Computed values

Compound, Space group, Case, Method, Result, experimental value
ScNbO4, P-4m2, at 4 gigapascals, DFT (r2SCAN), theoretical smallest direct gap 2.651 eV, "ScNbO4 (monoclinic wolframite-type, P2/c) at ambient pressure: band gap = 4.8 eV (powder, UV-vis diffuse reflectance)"
W3MoS4Se4, P3m1, biaxially strained by -3% in the (0001) plane, PBE+D3(BJ), volume 17.6 Å³ per atom, -
PdPt2Ni9, Cmmm, -, DFT (PBE), volume 12.2 Å³ per atom, -
ZrHfGe2S8, Immm, -, DFT (PBE), density of states within about 0.4 eV of the Fermi level 0.205 states/eV per atom, -